According to HSE06, neutral Baᵢ in barium silver gold sulfide (BaAgAuS₂) (C2/m) (supercell size: 30 atoms) has a calculated largest energy gap near the Fermi level of 1.429 eV and a calculated highest occupied to lowest unoccupied eigenvalue gap of 1.429 eV.
In the lab, undoped Ga0.25Al0.75As (alloy, F-43m) shows a band gap of 2.0 eV (300 K, indirect, Schottky barrier photoresponse). At the BLYP level, Zn_Al (site 1 of 2) in gallium aluminum arsenide (GaAl₃As₄) (I-42m) (1/15 substitution) shows a calculated largest energy gap near the Fermi level of 1.617 eV and a calculated highest occupied to lowest unoccupied eigenvalue gap of 0.000 eV.
According to r2SCAN, Na_Al in sodalite-type Ca₄Al₆O₁₃ (1/12 substitution) has a calculated largest energy gap near the Fermi level of 3.934 eV and a calculated highest occupied to lowest unoccupied eigenvalue gap of 0.404 eV.
According to DD-RSH-CAM, N_O (next to 1 Cd and 3 Zn) in cadmium zinc oxide (CdZn₄O₅) (I-4) (1/15 substitution) has a calculated largest energy gap near the Fermi level of 2.704 eV, a calculated highest occupied to lowest unoccupied eigenvalue gap of 2.704 eV, a net magnetic moment of the simulation cell (spin only) of 1 μB and a largest atomic spin magnetic moment of 0.665 μB.
At the HSE06 level, neutral Se_Au in gold tantalum selenide (Au₃TaSe₄) (P-43m) (supercell size: 32 atoms) (remark: doubtful) shows a calculated largest energy gap near the Fermi level of 0.422 eV and a calculated highest occupied to lowest unoccupied eigenvalue gap of 0.000 eV.
At the HSE06 level, P_Ni in Ni₂SiO₄ (Fd-3m) (1/8 substitution) shows a calculated largest energy gap near the Fermi level of 2.631 eV, a calculated highest occupied to lowest unoccupied eigenvalue gap of 2.631 eV, a net magnetic moment of the simulation cell (spin only) of 13 μB and a largest atomic spin magnetic moment of 1.736 μB.
According to HSE06, Pb₁₆Sn₈S₁₉BrSe₄ (Cm) has a calculated largest energy gap near the Fermi level of 0.274 eV and a calculated highest occupied to lowest unoccupied eigenvalue gap of 0.000 eV.
At the HSE06+SOC level, P_S (site 1 of 2) in gallium aluminum sulfide (GaAlS₃) (R32) (1/24 substitution) shows a calculated largest energy gap near the Fermi level of 1.119 eV, a calculated highest occupied to lowest unoccupied eigenvalue gap of 1.119 eV, a net magnetic moment of the simulation cell (spin only) of 1 μB, a largest atomic spin magnetic moment of 0.294 μB and a largest absolute orbital contribution to an atom's magnetic moment of 0.002 μB.
According to DD-RSH-CAM, As_Se (next to 3 Cd and 1 Mg) in MgCd₅S₂Se₄ (R3) (1/8 substitution) has a calculated largest energy gap near the Fermi level of 1.084 eV, a calculated highest occupied to lowest unoccupied eigenvalue gap of 1.084 eV, a net magnetic moment of the simulation cell (spin only) of 1 μB and a largest atomic spin magnetic moment of 0.425 μB.
At the HSE06 level, Zn_Cu in Cs₄Cu₂SbBi (Amm2) (x_Zn = 12.5%) shows a calculated largest energy gap near the Fermi level of 0.850 eV, a calculated highest occupied to lowest unoccupied eigenvalue gap of 0.318 eV, a net magnetic moment of the simulation cell (spin only) of 1 μB and a largest atomic spin magnetic moment of 0.082 μB.
According to HSE06, a neutral Se-on-Te antisite (next to 2 Mg and 2 Zn) in MgZn3SeTe3 (Cm) (32-atom cell) has a calculated largest energy gap near the Fermi level of 1.943 eV and a calculated highest occupied to lowest unoccupied eigenvalue gap of 1.943 eV.
At the HSE06 level, a neutral Rb vacancy (site 3 of 3) in Rb3BiF6 (R3) (30-atom cell) shows a calculated largest energy gap near the Fermi level of 4.516 eV, a calculated highest occupied to lowest unoccupied eigenvalue gap of 1.569 eV, a net magnetic moment of the simulation cell (spin only) of 1 μB and a largest atomic spin magnetic moment of 0.193 μB.
According to DSH, Ga4Al2BP7 (R3m) has a calculated largest energy gap near the Fermi level of 1.577 eV and a calculated highest occupied to lowest unoccupied eigenvalue gap of 1.577 eV.
According to HISS, a neutral As vacancy (site 5 of 7) in In4Al4PAs7 (R3m) (48-atom cell) has a calculated largest energy gap near the Fermi level of 0.515 eV and a calculated highest occupied to lowest unoccupied eigenvalue gap of 0.000 eV.
Experimentally, undoped Y3GaS6 (Cmc21) has a band gap of 2.88 eV (powder, optical absorption edge). At the HSE06 level, In_Ga in yttrium gallium sulfide (Y₃GaS₆) (Cmc2₁) (1/4 substitution) shows a calculated largest energy gap near the Fermi level of 3.106 eV and a calculated highest occupied to lowest unoccupied eigenvalue gap of 3.106 eV.
At the HSE06 level, SnGe4SiN8 (F-43m) shows a calculated largest energy gap near the Fermi level of 3.254 eV and a calculated highest occupied to lowest unoccupied eigenvalue gap of 3.254 eV.
At the MN12-SX level, wolframite-type ScTaO4 (P2/c) shows a calculated largest energy gap near the Fermi level of 6.069 eV and a calculated highest occupied to lowest unoccupied eigenvalue gap of 6.069 eV.
According to r2SCAN, S_N (site 7 of 8) in indium gallium nitride (In₅Ga₃N₈) (Pm) (1/16 substitution) has a calculated largest energy gap near the Fermi level of 0.397 eV and a calculated highest occupied to lowest unoccupied eigenvalue gap of 0.000 eV.
Measurements on Ga4PAs3 (alloy, F-43m) find a band gap of 1.72 eV (film, photoluminescence). At the HSE06 level, neutral v_As (site 1 of 6) in Ga₄PAs₃ (P3m1) (supercell size: 48 atoms) shows a calculated largest energy gap near the Fermi level of 0.365 eV and a calculated highest occupied to lowest unoccupied eigenvalue gap of 0.000 eV.
According to HSE06, neutral Al_P in Ga₂AlN₂P (Imm2) (supercell size: 30 atoms) has a calculated largest energy gap near the Fermi level of 1.266 eV and a calculated highest occupied to lowest unoccupied eigenvalue gap of 1.266 eV.
In the lab, undoped ZnS (4H, P63mc) shows a band gap of 3.85 eV. According to HSE06, Sn substituting for Zn (site 1 of 2) in 4H-ZnS (P63mc) (25% Sn) has a calculated largest energy gap near the Fermi level of 1.163 eV and a calculated highest occupied to lowest unoccupied eigenvalue gap of 1.163 eV.
According to r2SCAN, neutral v_Li (4-fold site) in cesium lithium titanium oxide (Cs₂Li₂TiO₄) (P-1) (supercell size: 36 atoms) has a calculated largest energy gap near the Fermi level of 4.625 eV and a calculated highest occupied to lowest unoccupied eigenvalue gap of 0.000 eV.
At the HSE06 level, neutral As_Ga (site 1 of 4) in Ga₄Al₄AsSb₇ (P1) (supercell size: 32 atoms) shows a calculated largest energy gap near the Fermi level of 0.575 eV and a calculated highest occupied to lowest unoccupied eigenvalue gap of 0.575 eV.
As measured, Zn2TiO4 (cubic inverse spinel, Fd-3m) has an optical gap of 3.44 eV (direct Tauc plot, phase assigned within multiphase powder, diffuse reflectance Tauc plot). According to DD-RSH-CAM, zinc titanium oxide (Zn₂TiO₄) (Imma) has a calculated largest energy gap near the Fermi level of 4.444 eV and a calculated highest occupied to lowest unoccupied eigenvalue gap of 4.444 eV.
At the PBEsol level, W substituting for Zn in spinel ZnGa2O4 (Fd-3m) (1 in 4) (remark: doubtful: the moment doesn't fit the electron count, so bands are partly filled on this k-mesh) shows a calculated largest energy gap near the Fermi level of 2.139 eV and a calculated highest occupied to lowest unoccupied eigenvalue gap of 0.000 eV.
At the PBEsol level, Se_S (site 2 of 3) in magnesium cadmium sulfide (MgCd₄S₅) (I-4m2) (1/15 substitution) shows a calculated largest energy gap near the Fermi level of 1.283 eV and a calculated highest occupied to lowest unoccupied eigenvalue gap of 1.283 eV.
According to HSEsol, Pb_Al in KAlSiO₄ (I-4) (1/4 substitution) has a calculated largest energy gap near the Fermi level of 3.249 eV, a calculated highest occupied to lowest unoccupied eigenvalue gap of 1.402 eV, a net magnetic moment of the simulation cell (spin only) of 1 μB and a largest atomic spin magnetic moment of 0.233 μB.
At the HSE06 level, Te_S (site 5 of 5) in HgZn₅S₅Se (P3m1) (1/20 substitution) shows a calculated largest energy gap near the Fermi level of 2.022 eV and a calculated highest occupied to lowest unoccupied eigenvalue gap of 2.022 eV.
In the lab, undoped MgTi2O5 (Cmcm) shows a band gap of 3.6 eV (298 K). According to HSE06, W substituting for Mg in karrooite (MgTi2O5) (Cmcm) (1 in 6) has a calculated largest energy gap near the Fermi level of 3.243 eV, a calculated highest occupied to lowest unoccupied eigenvalue gap of 0.304 eV and a net magnetic moment of the simulation cell (spin only) of 4 μB.
According to HSE06, Si_Ge in GeSH₂ (Cm) (1/9 substitution) has a calculated largest energy gap near the Fermi level of 2.826 eV and a calculated highest occupied to lowest unoccupied eigenvalue gap of 2.826 eV.
Measurements on BaNb2O6 (C2221) find a band gap of 3.84 eV (powder, diffuse reflectance). At the DD-r2SCANH level, BaNb2O6 (C2/m) shows a calculated largest energy gap near the Fermi level of 6.128 eV and a calculated highest occupied to lowest unoccupied eigenvalue gap of 6.128 eV.
At the HSE06 level, Mo_V in magnesium vanadium oxide (MgVO₃) (Cmcm) (1/6 substitution) (remark: doubtful) shows a calculated largest energy gap near the Fermi level of 2.169 eV.